Relaxed structures from a DFT study of Cu on Cd's site in CdTe (F-43m)

They can include metastable forms and reference structures, such as a clean host or a free molecule. Learned potentials proposed many of the starting structures, and made any amorphous part.

A periodic cell (Cd26CuTe27, charge -1), relaxed in r2SCAN+rVV10:
54
Lattice="9.7754 0 -9.7754 0 9.7754 -9.7754 9.7754 9.7754 0" pbc="T T T"
Cd 12.969 12.987 -19.496
Cd 16.341 16.352 -19.497
Te 11.255 11.265 -18.068
Te 18.038 18.044 -18.038
Te 14.66 14.652 -17.94
Cd 12.972 9.847 -16.35
Cd 9.815 12.986 -16.356
Cd 16.281 13.047 -16.279
Cd 13.042 16.283 -16.286
Cd 19.498 16.354 -16.333
Cd 16.339 19.51 -16.34
Te 11.404 8.147 -14.678
Te 8.143 11.401 -14.677
Te 14.665 11.374 -14.663
Te 11.39 14.645 -14.674
Te 17.937 14.651 -14.658
Te 14.662 17.921 -14.664
Cd 13.031 6.53 -13.028
Cd 9.777 9.785 -13.044
Cd 16.351 9.835 -12.974
Cd 6.528 13.039 -13.021
Cd 13.049 13.044 -13.046
Cd 19.503 12.981 -12.974
Cd 9.848 16.342 -12.985
Cd 16.286 16.283 -13.04
Cd 12.993 19.514 -12.982
Te 11.401 4.871 -11.406
Te 8.14 8.141 -11.409
Te 14.677 8.145 -11.402
Te 4.873 11.406 -11.4
Te 11.405 11.406 -11.405
Te 8.152 14.682 -11.404
Te 14.662 14.655 -11.39
Te 18.061 11.267 -11.263
Te 11.293 18.043 -11.287
Cd 9.775 6.516 -9.776
Cd 6.504 9.785 -9.773
Cd 13.045 9.783 -9.773
Cd 16.348 12.985 -9.831
Cd 9.777 13.061 -9.77
Cd 12.991 16.357 -9.819
Cu 9.776 19.535 -9.777
Te 8.141 4.873 -8.153
Te 11.405 8.138 -8.142
Te 4.872 8.15 -8.14
Te 8.145 11.403 -8.142
Te 14.676 11.402 -8.148
Te 11.404 14.681 -8.143
Cd 6.529 6.537 -6.518
Cd 9.773 9.78 -6.498
Cd 13.029 13.039 -6.522
Te 4.891 4.885 -4.888
Te 8.154 8.139 -4.863
Te 11.406 11.399 -4.874

A periodic cell (Cd26CuTe27, charge +1), relaxed in r2SCAN+rVV10:
54
Lattice="9.7754 0 -9.7754 0 9.7754 -9.7754 9.7754 9.7754 0" pbc="T T T"
Cd 12.966 12.99 -19.51
Cd 16.322 16.321 -19.534
Te 11.233 11.234 -18.091
Te 18.036 18.003 -18.062
Te 14.644 14.645 -17.939
Cd 12.959 9.834 -16.363
Cd 9.818 12.992 -16.358
Cd 16.275 13.049 -16.284
Cd 13.039 16.299 -16.288
Cd 19.519 16.334 -16.345
Cd 16.344 19.542 -16.348
Te 11.397 8.132 -14.688
Te 8.156 11.383 -14.682
Te 14.639 11.373 -14.686
Te 11.387 14.645 -14.68
Te 17.923 14.655 -14.668
Te 14.656 17.934 -14.667
Cd 13.025 6.534 -13.04
Cd 9.782 9.774 -13.038
Cd 16.32 9.835 -13.008
Cd 19.499 13.006 -12.987
Cd 13.045 13.051 -13.05
Cd 9.792 16.322 -13.006
Cd 16.28 16.301 -13.044
Te 11.398 4.859 -11.409
Te 8.143 8.13 -11.408
Te 14.67 8.132 -11.415
Te 4.866 11.38 -11.395
Te 11.41 11.394 -11.417
Te 8.137 14.637 -11.413
Te 14.657 14.658 -11.399
Te 18.036 11.255 -11.289
Te 11.259 18.006 -11.289
Cd 9.774 6.513 -9.777
Cd 6.513 9.774 -9.77
Cd 13.034 9.772 -9.786
Cd 9.773 13.031 -9.779
Cd 16.339 13.007 -9.824
Cd 12.976 16.337 -9.804
Te 8.141 4.86 -8.151
Te 4.86 8.136 -8.154
Te 14.675 11.384 -8.165
Te 11.402 8.129 -8.149
Te 8.134 11.394 -8.141
Te 11.401 14.641 -8.148
Cd 6.507 6.536 -6.529
Cd 9.764 9.772 -6.517
Cd 13.034 13.027 -6.518
Te 4.883 4.867 -4.893
Te 8.133 8.131 -4.882
Te 11.384 11.386 -4.878
Cd 6.508 3.25 -3.265
Cd 12.972 9.767 -3.208
Cu 9.738 9.747 -0.034

A periodic cell (Cd26CuTe27, charge +1, net moment 2 μB), relaxed in r2SCAN+rVV10:
54
Lattice="9.7754 0 -9.7754 0 9.7754 -9.7754 9.7754 9.7754 0" pbc="T T T"
Cd 12.988 12.996 -19.515
Cd 16.329 16.345 -19.529
Te 11.265 11.244 -18.062
Te 18.035 18.042 -18.039
Te 14.663 14.654 -17.935
Cd 9.757 6.577 -16.32
Cd 6.553 9.774 -16.324
Cd 12.992 9.837 -16.331
Cd 9.806 12.995 -16.339
Cd 16.287 13.045 -16.288
Cd 13.04 16.291 -16.287
Te 11.409 8.15 -14.67
Te 8.153 11.398 -14.67
Te 14.665 11.385 -14.661
Te 11.393 14.651 -14.666
Te 17.933 14.653 -14.663
Te 14.662 17.925 -14.664
Cd 13.034 6.527 -13.03
Cd 3.229 9.776 -12.996
Cd 9.777 9.78 -13.029
Cd 16.331 9.82 -12.995
Cd 6.523 13.045 -13.027
Cd 13.038 13.043 -13.039
Cd 19.525 12.995 -12.989
Cd 9.808 16.342 -12.999
Cd 16.288 16.293 -13.036
Te 11.396 4.866 -11.398
Te 8.141 8.136 -11.409
Te 14.67 8.143 -11.405
Te 4.883 11.401 -11.394
Te 11.407 11.401 -11.407
Te 8.155 14.671 -11.398
Te 14.659 14.655 -11.392
Te 18.049 11.245 -11.275
Te 11.289 18.043 -11.29
Cd 9.774 6.524 -9.775
Cd 3.228 6.578 -9.787
Cd 6.521 9.782 -9.771
Cd 13.03 9.777 -9.777
Cd 9.776 13.042 -9.774
Cd 16.335 12.996 -9.8
Cu 9.773 19.532 -9.778
Te 8.149 4.867 -8.153
Te 14.664 11.397 -8.155
Te 11.396 14.674 -8.152
Te 11.406 8.132 -8.143
Te 4.88 8.152 -8.139
Te 8.144 11.402 -8.141
Cd 3.258 3.272 -6.517
Cd 6.524 6.534 -6.513
Cd 9.775 9.778 -6.518
Te 4.89 4.883 -4.888
Te 8.149 8.144 -4.875
Te 11.398 11.398 -4.884

A periodic cell (Cd26CuTe27, net moment 1 μB), relaxed in r2SCAN+rVV10:
54
Lattice="9.7754 0 -9.7754 0 9.7754 -9.7754 9.7754 9.7754 0" pbc="T T T"
Cd 12.972 12.997 -19.505
Cd 16.334 16.342 -19.514
Te 11.255 11.257 -18.069
Te 18.044 18.026 -18.043
Te 14.658 14.652 -17.937
Cd 9.816 12.997 -16.353
Cd 12.976 9.845 -16.346
Cd 16.279 13.046 -16.278
Cd 13.039 16.29 -16.288
Cd 19.516 16.345 -16.327
Cd 16.34 19.538 -16.337
Te 11.405 8.146 -14.678
Te 8.152 11.397 -14.677
Te 14.663 11.375 -14.663
Te 11.391 14.65 -14.671
Te 17.934 14.653 -14.659
Te 14.661 17.927 -14.664
Cd 13.033 6.538 -13.03
Cd 9.78 9.782 -13.037
Cd 16.347 9.836 -12.979
Cd 6.523 13.043 -13.027
Cd 13.047 13.045 -13.046
Cd 19.509 12.997 -12.978
Cd 9.821 16.338 -12.993
Cd 16.288 16.291 -13.037
Cd 12.992 19.539 -12.983
Te 11.402 4.871 -11.406
Te 8.141 8.139 -11.408
Te 14.679 8.144 -11.403
Te 4.875 11.398 -11.395
Te 11.407 11.406 -11.407
Te 8.149 14.668 -11.403
Te 14.663 14.656 -11.392
Te 18.06 11.263 -11.266
Te 11.285 18.026 -11.28
Cd 9.774 6.518 -9.776
Cd 6.514 9.783 -9.769
Cd 13.037 9.779 -9.779
Cd 16.346 12.998 -9.819
Cd 9.779 13.055 -9.768
Cd 12.998 16.347 -9.802
Cu 9.771 19.529 -9.78
Te 14.676 11.394 -8.155
Te 8.142 4.871 -8.149
Te 11.405 8.136 -8.144
Te 4.872 8.15 -8.141
Te 8.144 11.405 -8.14
Te 11.409 14.669 -8.139
Cd 3.261 3.264 -6.515
Cd 6.525 6.545 -6.517
Cd 9.773 9.779 -6.509
Te 4.891 4.884 -4.888
Te 8.151 8.144 -4.867
Te 11.4 11.395 -4.873

A periodic cell (Cd63CuTe64, net moment 1 μB), relaxed in r2SCAN+rVV10:
128
Lattice="-13.0339 0 13.0339 0 13.0339 13.0339 -13.0339 13.0339 0" pbc="T T T"
Cd -6.505 3.255 3.249
Cd -9.78 6.526 3.255
Te -4.886 4.882 4.887
Te -8.144 8.142 4.89
Te -11.4 11.41 4.872
Te -14.65 14.663 4.867
Cd -9.785 3.255 6.528
Cd -13.042 6.52 6.52
Cd -6.515 6.522 6.519
Cd -16.29 9.78 6.512
Cd -9.78 9.789 6.507
Cd -13.028 13.035 6.501
Cd -16.282 16.289 6.507
Te -8.147 4.882 8.148
Te -11.402 8.144 8.144
Te -4.884 8.141 8.149
Te -14.66 11.405 8.142
Te -8.142 11.403 8.142
Te -17.922 14.66 8.147
Te -11.405 14.661 8.142
Te -14.662 17.919 8.143
Cd -6.528 3.256 9.786
Cd -9.782 6.515 9.78
Cd -19.558 9.781 9.782
Cd -13.035 9.776 9.774
Cd -6.507 9.789 9.78
Cd -16.291 13.033 9.777
Cd -9.774 13.037 9.771
Cd -13.03 16.297 9.775
Cd -16.284 19.561 9.783
Te -11.408 4.872 11.406
Te -14.663 8.141 11.406
Te -8.144 8.143 11.401
Te -17.926 11.406 11.409
Te -11.404 11.401 11.402
Te -4.871 11.409 11.401
Te -21.201 14.663 11.42
Te -14.663 14.662 11.405
Te -8.143 14.658 11.405
Te -17.924 17.919 11.406
Te -11.408 17.925 11.411
Te -14.66 21.192 11.405
Cu -13.034 0.008 13.034
Cd -19.549 6.521 13.026
Cd -13.035 6.506 13.033
Cd -6.521 6.519 13.042
Cd -16.294 9.776 13.034
Cd -9.776 9.774 13.032
Cd -19.566 13.035 13.041
Cd -13.034 13.034 13.034
Cd -6.504 13.032 13.028
Cd -16.292 16.297 13.038
Cd -9.774 16.295 13.032
Cd -13.032 19.576 13.037
Cd -22.879 16.247 13.078
Cd -16.241 22.864 13.058
Te -24.571 14.53 14.534
Te -14.521 24.542 14.522
Te -4.867 14.661 14.65
Te -14.662 4.871 14.66
Te -17.925 8.145 14.667
Te -11.408 8.141 14.661
Te -21.196 11.412 14.67
Te -14.664 11.401 14.665
Te -8.146 11.402 14.66
Te -17.924 14.66 14.664
Te -11.405 14.66 14.664
Te -21.201 17.9 14.654
Te -14.657 17.924 14.662
Te -8.142 17.918 14.664
Te -17.904 21.194 14.654
Te -11.404 21.192 14.668
Cd -22.872 13.091 16.234
Cd -26.026 16.247 16.224
Cd -13.059 22.867 16.245
Cd -16.222 26.054 16.223
Cd -16.287 6.516 16.286
Cd -9.779 6.514 16.29
Cd -19.56 9.791 16.29
Cd -13.035 9.775 16.293
Cd -6.511 9.78 16.288
Cd -16.294 13.038 16.297
Cd -9.777 13.033 16.291
Cd -19.56 16.294 16.293
Cd -13.036 16.295 16.295
Cd -16.291 19.558 16.292
Te -14.666 8.143 17.925
Te -17.923 11.404 17.928
Te -11.408 11.403 17.925
Te -21.2 14.652 17.903
Te -14.661 14.659 17.927
Te -8.145 14.66 17.922
Te -24.449 17.9 17.9
Te -17.921 17.917 17.921
Te -11.404 17.918 17.926
Te -21.181 21.18 17.919
Te -14.653 21.196 17.905
Te -17.893 24.451 17.892
Cd -13.025 6.519 19.546
Cd -19.552 13.053 19.549
Cd -22.81 16.295 19.541
Cd -16.284 9.79 19.564
Cd -9.777 9.779 19.556
Cd -13.04 13.033 19.568
Cd -16.293 16.294 19.559
Cd -19.551 19.552 19.55
Cd -19.551 26.064 19.551
Te -14.664 11.406 21.201
Te -17.904 14.65 21.197
Te -11.417 14.662 21.201
Te -21.182 17.918 21.18
Te -14.653 17.902 21.2
Te -24.446 21.193 21.197
Te -17.925 21.184 21.181
Te -21.209 24.451 21.21
Cd -19.544 16.293 22.807
Cd -16.293 19.548 22.809
Cd -22.809 19.558 22.812
Cd -16.233 13.086 22.867
Cd -13.079 16.246 22.874
Cd -26.036 22.861 22.859
Cd -22.878 26.055 22.88
Te -17.904 17.901 24.448
Te -21.2 21.199 24.451
Te -14.533 14.526 24.567
Te -24.582 24.543 24.58
Cd -16.227 16.245 26.021
Cd -22.86 22.869 26.048

A periodic cell (Cd63CuTe64, charge -1), relaxed in r2SCAN+rVV10:
128
Lattice="-13.0339 0 13.0339 0 13.0339 13.0339 -13.0339 13.0339 0" pbc="T T T"
Te -4.888 4.886 4.888
Te -8.148 8.145 4.887
Te -11.405 11.406 4.868
Te -14.666 14.662 4.867
Cd -6.516 6.519 6.518
Cd -9.783 9.787 6.503
Cd -13.035 13.035 6.491
Cd -16.284 16.284 6.506
Te -8.145 4.886 8.146
Te -11.401 8.145 8.142
Te -4.885 8.146 8.149
Te -14.663 11.405 8.138
Te -8.143 11.403 8.143
Te -17.926 14.668 8.146
Te -11.407 14.661 8.14
Te -14.665 17.924 8.143
Cd -9.783 6.507 9.782
Cd -13.038 9.772 9.77
Cd -6.504 9.787 9.784
Cd -16.298 13.03 9.771
Cd -9.773 13.036 9.771
Cd -19.56 16.288 9.789
Cd -13.032 16.297 9.772
Cd -16.278 19.565 9.787
Te -11.405 4.871 11.403
Te -14.665 8.141 11.404
Te -8.143 8.144 11.401
Te -17.929 11.406 11.406
Te -11.405 11.401 11.402
Te -4.869 11.404 11.406
Te -21.2 14.665 11.405
Te -14.667 14.663 11.402
Te -8.143 14.66 11.406
Te -17.921 17.929 11.405
Te -11.408 17.928 11.408
Te -14.661 21.204 11.405
Cd -13.036 6.495 13.032
Cd -16.298 9.772 13.031
Cd -9.772 9.771 13.036
Cd -19.576 13.036 13.035
Cd -13.035 13.034 13.033
Cd -6.492 13.035 13.034
Cd -16.295 16.298 13.038
Cd -9.773 16.296 13.032
Cd -19.554 19.551 13.046
Cd -13.033 19.582 13.036
Cu -13.035 26.063 13.033
Cd -22.88 16.228 13.083
Cd -16.23 22.874 13.086
Te -24.577 14.525 14.525
Te -14.534 24.568 14.534
Te -14.667 4.87 14.66
Te -17.927 8.147 14.668
Te -11.407 8.14 14.661
Te -21.199 11.408 14.667
Te -14.664 11.4 14.664
Te -8.139 11.405 14.661
Te -17.925 14.66 14.662
Te -11.402 14.661 14.666
Te -4.868 14.662 14.663
Te -21.198 17.902 14.651
Te -14.659 17.928 14.662
Te -8.144 17.924 14.667
Te -17.905 21.194 14.652
Te -11.404 21.206 14.665
Cd -22.877 13.089 16.227
Cd -26.025 16.225 16.22
Cd -13.087 22.875 16.233
Cd -16.23 26.017 16.228
Cd -16.286 6.507 16.284
Cd -19.564 9.789 16.288
Cd -13.031 9.772 16.298
Cd -16.294 13.036 16.296
Cd -9.77 13.029 16.297
Cd -19.561 16.293 16.292
Cd -13.035 16.295 16.297
Cd -6.505 16.284 16.282
Cd -22.811 19.538 16.293
Cd -16.294 19.56 16.295
Cd -9.787 19.564 16.282
Cd -19.541 22.806 16.294
Te -14.667 8.144 17.925
Te -17.922 11.403 17.927
Te -11.405 11.405 17.93
Te -21.197 14.654 17.906
Te -14.66 14.66 17.928
Te -8.141 14.665 17.923
Te -24.455 17.901 17.901
Te -17.921 17.917 17.921
Te -11.401 17.924 17.925
Te -21.182 21.176 17.919
Te -14.653 21.194 17.908
Te -17.907 24.449 17.905
Cd -19.551 13.048 19.55
Cd -22.812 16.295 19.539
Cd -26.056 19.549 19.547
Cd -16.297 22.807 19.541
Cd -16.281 9.786 19.566
Cd -13.033 13.033 19.578
Cd -16.292 16.293 19.562
Cd -9.783 16.283 19.562
Cd -19.551 19.549 19.551
Cd -13.045 19.55 19.554
Cd -22.804 22.807 19.561
Cd -19.55 26.058 19.551
Te -14.659 11.402 21.202
Te -17.903 14.649 21.197
Te -11.402 14.662 21.2
Te -21.182 17.917 21.18
Te -14.649 17.9 21.199
Te -24.446 21.19 21.193
Te -17.921 21.177 21.182
Te -21.194 24.449 21.196
Cd -19.541 16.291 22.807
Cd -16.294 19.537 22.807
Cd -22.805 19.559 22.81
Cd -19.561 22.807 22.807
Cd -16.226 13.082 22.875
Cd -13.082 16.223 22.878
Cd -26.007 22.87 22.872
Cd -22.87 26.018 22.874
Te -17.908 17.904 24.449
Te -21.195 21.196 24.451
Te -14.528 14.524 24.574
Te -24.565 24.569 24.57
Cd -16.228 16.226 26.013
Cd -22.869 22.877 26.02
Cd -19.55 19.552 26.058

A periodic cell (Cd26CuTe27, charge -1), relaxed in HSE06:
54
Lattice="9.7754 0 -9.7754 0 9.7754 -9.7754 9.7754 9.7754 0" pbc="T T T"
Cd 12.971 12.986 -19.501
Cd 16.34 16.349 -19.499
Te 11.273 11.28 -18.052
Te 18.022 18.024 -18.021
Te 14.659 14.65 -17.941
Cd 9.816 12.984 -16.355
Cd 12.973 9.843 -16.349
Cd 16.281 13.047 -16.279
Cd 13.043 16.284 -16.285
Cd 19.501 16.351 -16.333
Cd 16.338 19.515 -16.338
Te 11.406 8.144 -14.675
Te 8.14 11.405 -14.673
Te 14.664 11.374 -14.663
Te 11.387 14.646 -14.673
Te 17.939 14.651 -14.658
Te 14.662 17.926 -14.664
Cd 13.033 6.532 -13.03
Cd 9.777 9.785 -13.047
Cd 16.351 9.835 -12.975
Cd 6.525 13.044 -13.024
Cd 13.048 13.045 -13.046
Cd 19.506 12.983 -12.975
Cd 9.84 16.343 -12.986
Cd 16.286 16.284 -13.041
Cd 12.993 19.517 -12.984
Te 11.406 4.875 -11.41
Te 8.142 8.143 -11.407
Te 14.675 8.142 -11.405
Te 4.878 11.408 -11.406
Te 11.403 11.404 -11.404
Te 8.148 14.676 -11.405
Te 14.664 14.654 -11.388
Te 18.044 11.283 -11.28
Te 11.309 18.026 -11.302
Cd 9.775 6.512 -9.776
Cd 6.503 9.785 -9.772
Cd 13.047 9.783 -9.774
Cd 16.348 12.985 -9.824
Cd 9.777 13.06 -9.77
Cd 12.992 16.352 -9.817
Cu 9.775 19.531 -9.777
Te 8.138 4.876 -8.146
Te 4.876 8.146 -8.14
Te 11.404 8.14 -8.144
Te 8.147 11.402 -8.144
Te 14.671 11.405 -8.143
Te 11.406 14.677 -8.141
Cd 3.256 3.268 -6.519
Cd 6.524 6.536 -6.516
Cd 9.775 9.781 -6.497
Te 4.889 4.886 -4.887
Te 8.149 8.138 -4.868
Te 11.41 11.404 -4.878

A periodic cell (Cd26CuTe27, net moment 1 μB), relaxed in HSE06:
54
Lattice="9.7754 0 -9.7754 0 9.7754 -9.7754 9.7754 9.7754 0" pbc="T T T"
Cd 12.989 13.02 -19.503
Te 11.277 11.287 -18.043
Te 18.057 17.993 -18.049
Te 14.669 14.673 -17.931
Cd 12.985 9.842 -16.334
Cd 9.82 13.023 -16.331
Cd 16.281 13.048 -16.284
Cd 13.048 16.305 -16.28
Te 11.417 8.143 -14.677
Te 8.17 11.395 -14.674
Te 14.662 11.392 -14.663
Te 11.4 14.67 -14.657
Te 17.924 14.673 -14.671
Te 14.663 17.963 -14.665
Cd 13.039 6.529 -13.032
Cd 9.788 9.767 -13.032
Cd 16.342 9.838 -12.99
Cd 6.509 13.017 -13.039
Cd 13.045 13.047 -13.039
Cd 19.508 13.024 -12.995
Cd 9.781 16.323 -12.992
Cd 16.279 16.306 -13.042
Te 11.406 4.875 -11.408
Te 8.143 8.136 -11.406
Te 14.682 8.144 -11.416
Te 4.873 11.395 -11.38
Te 11.413 11.397 -11.411
Te 8.144 14.634 -11.407
Te 14.654 14.673 -11.395
Te 18.046 11.289 -11.285
Te 11.27 17.996 -11.271
Cd 9.775 6.512 -9.776
Cd 3.217 6.556 -9.769
Cd 6.516 9.767 -9.762
Cd 13.036 9.765 -9.785
Cd 9.779 13.026 -9.771
Cd 16.335 13.019 -9.818
Cd 6.563 16.329 -9.772
Cu 9.774 19.546 -9.773
Te 14.676 11.392 -8.17
Te 8.142 4.873 -8.145
Te 4.871 8.147 -8.131
Te 11.405 8.134 -8.147
Te 8.137 11.397 -8.137
Te 11.41 14.635 -8.138
Cd 6.581 0.012 -6.574
Cd 0.001 6.551 -6.552
Cd 3.272 3.24 -6.504
Cd 6.517 6.528 -6.514
Cd 9.765 9.764 -6.516
Te 4.888 4.873 -4.887
Te 8.136 8.14 -4.871
Te 11.38 11.393 -4.877
Cd 3.201 0.012 -3.199

A periodic cell (Cd26CuTe27, charge +1, net moment 2 μB), relaxed in HSE06:
54
Lattice="9.7754 0 -9.7754 0 9.7754 -9.7754 9.7754 9.7754 0" pbc="T T T"
Cd 13 12.998 -19.527
Te 11.295 11.245 -18.033
Te 18.01 18.048 -18.023
Te 14.663 14.655 -17.932
Cd 9.767 6.575 -16.315
Cd 13.01 9.819 -16.313
Cd 9.798 12.996 -16.327
Cd 16.291 13.044 -16.292
Cd 13.037 16.295 -16.29
Te 11.409 8.146 -14.661
Te 8.148 11.397 -14.662
Te 14.665 11.396 -14.66
Te 11.394 14.653 -14.665
Te 17.932 14.655 -14.662
Te 14.662 17.917 -14.663
Cd 6.516 6.522 -13.034
Cd 13.036 6.522 -13.032
Cd 9.776 9.782 -13.027
Cd 16.311 9.801 -13.015
Cd 13.033 13.042 -13.035
Cd 19.541 12.996 -12.999
Te 11.398 4.866 -11.397
Te 8.144 8.138 -11.406
Te 14.66 8.141 -11.407
Te 4.89 11.399 -11.4
Te 11.403 11.399 -11.403
Te 8.151 14.668 -11.401
Te 14.661 14.655 -11.393
Te 18.025 11.235 -11.3
Te 11.304 18.052 -11.314
Cd 9.775 6.528 -9.775
Cd 3.233 6.576 -9.776
Cd 16.32 6.567 -9.764
Cd 6.525 9.783 -9.773
Cd 13.027 9.778 -9.777
Cd 9.775 13.042 -9.774
Cd 16.326 12.997 -9.783
Cu 9.777 19.541 -9.772
Te 8.152 4.867 -8.152
Te 4.89 8.149 -8.139
Te 11.404 8.135 -8.144
Te 8.148 11.399 -8.145
Te 14.657 11.394 -8.149
Te 11.399 14.671 -8.149
Cd 6.535 0.011 -6.531
Cd 3.261 3.279 -6.514
Cd 6.521 6.526 -6.512
Cd 9.775 9.779 -6.521
Te 4.889 4.882 -4.887
Te 8.146 8.141 -4.887
Te 11.403 11.396 -4.892
Cd 6.521 3.276 -3.255
Cd 3.246 0.013 -3.239
Cd 9.794 6.565 -3.232

A periodic cell (Cd26CuTe27, charge +1), relaxed in HSE06:
54
Lattice="9.7754 0 -9.7754 0 9.7754 -9.7754 9.7754 9.7754 0" pbc="T T T"
Cd 12.985 13.006 -19.504
Cd 16.33 16.344 -19.526
Te 11.28 11.268 -18.046
Te 18.052 17.995 -18.043
Te 14.666 14.656 -17.937
Cd 9.754 6.57 -16.321
Cd 6.564 9.774 -16.336
Cd 12.991 9.838 -16.332
Cd 9.821 13.005 -16.34
Cd 16.288 13.054 -16.282
Cd 13.036 16.284 -16.291
Te 11.41 8.139 -14.672
Te 8.155 11.397 -14.674
Te 14.663 11.386 -14.662
Te 11.389 14.655 -14.661
Te 17.938 14.658 -14.664
Te 14.663 17.924 -14.661
Cd 13.026 6.526 -13.026
Cd 9.783 9.779 -13.032
Cd 16.335 9.831 -12.992
Cd 19.508 13.007 -12.988
Cd 13.043 13.053 -13.037
Cd 9.804 16.343 -12.998
Cd 16.293 16.282 -13.032
Te 11.399 4.851 -11.402
Te 8.143 8.132 -11.406
Te 14.67 8.136 -11.41
Te 4.879 11.399 -11.394
Te 11.405 11.407 -11.406
Te 8.151 14.675 -11.4
Te 14.659 14.659 -11.386
Te 18.041 11.277 -11.29
Te 11.28 18 -11.275
Cd 9.774 6.511 -9.776
Cd 3.225 6.572 -9.79
Cd 6.52 9.78 -9.766
Cd 13.033 9.777 -9.783
Cu 19.545 9.779 -9.777
Cd 16.339 13.006 -9.816
Cd 9.777 13.054 -9.773
Te 8.148 4.851 -8.151
Te 14.671 11.397 -8.155
Te 4.879 8.142 -8.139
Te 11.404 8.13 -8.146
Te 8.145 11.407 -8.143
Te 11.399 14.677 -8.148
Cd 3.252 3.285 -6.523
Cd 6.526 6.528 -6.523
Cd 9.769 9.778 -6.516
Te 4.888 4.878 -4.888
Te 8.142 8.136 -4.878
Te 11.396 11.399 -4.88
Cd 3.215 0.003 -3.211
Cd 6.527 3.282 -3.249

A periodic cell (Cd26CuTe27, net moment 1 μB), relaxed in DD-RSH-CAM:
54
Lattice="9.7754 0 -9.7754 0 9.7754 -9.7754 9.7754 9.7754 0" pbc="T T T"
Cd 12.98 13.006 -19.508
Cd 16.325 16.33 -19.527
Te 11.283 11.283 -18.04
Te 18.027 17.992 -18.024
Te 14.661 14.655 -17.933
Cd 6.561 9.774 -16.333
Cd 12.983 9.838 -16.338
Cd 9.815 13.006 -16.345
Cd 16.281 13.042 -16.281
Cd 13.036 16.291 -16.292
Cd 19.53 16.333 -16.318
Te 11.41 8.145 -14.671
Te 8.152 11.401 -14.67
Te 14.662 11.38 -14.663
Te 11.394 14.653 -14.667
Te 17.929 14.657 -14.663
Te 14.662 17.929 -14.664
Cd 6.516 6.518 -13.033
Cd 13.036 6.535 -13.033
Cd 3.219 9.775 -12.988
Cd 9.783 9.78 -13.036
Cd 16.339 9.832 -12.987
Cd 13.045 13.041 -13.044
Cd 19.511 13.007 -12.985
Cd 9.806 16.327 -13.002
Te 11.407 4.877 -11.41
Te 8.145 8.144 -11.405
Te 14.673 8.143 -11.409
Te 4.88 11.403 -11.396
Te 11.405 11.405 -11.405
Te 8.147 14.659 -11.405
Te 14.66 14.659 -11.395
Te 18.033 11.29 -11.293
Te 11.302 17.992 -11.298
Cd 9.775 6.516 -9.776
Cd 3.231 6.559 -9.789
Cd 6.515 9.781 -9.766
Cd 13.037 9.777 -9.782
Cd 9.779 13.048 -9.77
Cd 16.34 13.008 -9.815
Cu 9.771 19.534 -9.78
Te 14.67 11.399 -8.154
Te 8.14 4.878 -8.144
Te 4.879 8.147 -8.137
Te 11.402 8.142 -8.147
Te 8.146 11.404 -8.142
Te 11.41 14.659 -8.139
Cd 3.265 3.268 -6.511
Cd 6.52 6.538 -6.513
Cd 9.77 9.778 -6.51
Te 4.891 4.883 -4.886
Te 8.145 8.142 -4.873
Te 11.4 11.401 -4.879
Cd 6.519 3.27 -3.256

A periodic cell (Cd26CuTe27, charge -1), relaxed in DD-RSH-CAM:
54
Lattice="9.7754 0 -9.7754 0 9.7754 -9.7754 9.7754 9.7754 0" pbc="T T T"
Cd 12.974 12.989 -19.501
Cd 16.336 16.346 -19.5
Te 11.283 11.291 -18.042
Te 18.009 18.013 -18.008
Te 14.659 14.651 -17.941
Cd 9.815 12.986 -16.352
Cd 12.975 9.843 -16.347
Cd 16.281 13.047 -16.279
Cd 13.043 16.284 -16.285
Cd 19.501 16.347 -16.33
Cd 16.334 19.515 -16.335
Te 11.407 8.143 -14.675
Te 8.139 11.406 -14.672
Te 14.664 11.375 -14.663
Te 11.388 14.646 -14.674
Te 17.938 14.651 -14.658
Te 14.662 17.926 -14.664
Cd 13.034 6.531 -13.031
Cd 9.777 9.785 -13.047
Cd 16.348 9.835 -12.977
Cd 6.525 13.044 -13.025
Cd 13.047 13.044 -13.046
Cd 19.506 12.985 -12.978
Cd 9.84 16.339 -12.989
Cd 16.286 16.284 -13.041
Cd 12.997 19.518 -12.988
Te 11.407 4.876 -11.411
Te 8.142 8.143 -11.407
Te 14.674 8.141 -11.406
Te 4.878 11.41 -11.406
Te 11.403 11.404 -11.404
Te 8.147 14.676 -11.406
Te 14.664 14.654 -11.388
Te 18.034 11.295 -11.29
Te 11.322 18.015 -11.314
Cd 9.775 6.511 -9.776
Cd 6.503 9.785 -9.772
Cd 13.048 9.783 -9.774
Cd 16.345 12.988 -9.824
Cd 9.777 13.061 -9.77
Cd 12.996 16.349 -9.816
Cu 9.774 19.529 -9.778
Te 8.137 4.877 -8.145
Te 4.876 8.145 -8.139
Te 11.404 8.141 -8.144
Te 8.147 11.402 -8.144
Te 14.67 11.407 -8.142
Te 11.407 14.677 -8.14
Cd 3.256 3.268 -6.519
Cd 6.524 6.535 -6.515
Cd 9.775 9.781 -6.497
Te 4.889 4.887 -4.887
Te 8.148 8.138 -4.868
Te 11.411 11.406 -4.878
